First-principles data

When CaTi2O4-type Cr₂MgO₄ is calculated with r²SCAN+U, the computed electronic band gap is 2.49 eV. Experimentally, Cr2MgO4 (Fd-3m) has a band gap of 2.98 eV (nanostructure).

We ran HSE06 on Rb₂SnBr₄ (rubidium tin bromide) (space group Cmce, No. 64) and found that its computed electronic band gap is 1.73 eV.

We ran r2SCAN on α-AlTi₃C₂ and found that its computed electronic band gap is 0.00 eV. Measurements on AlTi3C2 (P63/mmc) find a band gap of 0 eV (MAX phase, a metal, no gap).

We ran G0W0 with spin-orbit coupling on beta-BiCsS₂ and found that its computed electronic band gap is 2.55 eV. As measured, it has a band gap of 1.43 eV (β, CsSbS2 type).

When Sr₃GeNb₂O₁₀ (space group Cmcm, No. 63) is calculated with HSE06, the computed electronic band gap is 2.82 eV.

When cubic Rb₂GeF₆ is calculated with G0W0 with spin-orbit coupling, the computed electronic band gap is 11.60 eV.

When LaSi3N5 (space group P212121) is calculated with DD-r²SCANH with spin-orbit coupling, the computed electronic band gap is 5.39 eV. Experimentally, it has an optical gap of 4.5 eV (as the onset of absorption, at an unstated temperature, by diffuse reflectance).

When Ca₂CdUO₆ (calcium cadmium uranium oxide) (space group P2₁/c, No. 14) is calculated with HSE06, the computed electronic band gap is 3.73 eV.

We ran r2SCAN on CuAlTe2 (space group P-4m2) and found that its computed electronic band gap is 1.13 eV. Measurements on CuAlTe2 (chalcopyrite, I-42d) find a band gap of 2.06 eV (300 K).

When Cs₂Se₃ (cesium selenide) (space group Cmc2₁, No. 36) is calculated with DD-RSH-CAM with spin-orbit coupling, the computed electronic band gap is 2.36 eV.

We ran HSE06+D3 on WMo₂Te₆ (tungsten molybdenum telluride) (space group P6̄m2, No. 187) and found that its computed electronic band gap is 1.20 eV.

When K2AgVO5 (space group P21/m) is calculated with HSE06, the computed electronic band gap is 2.77 eV.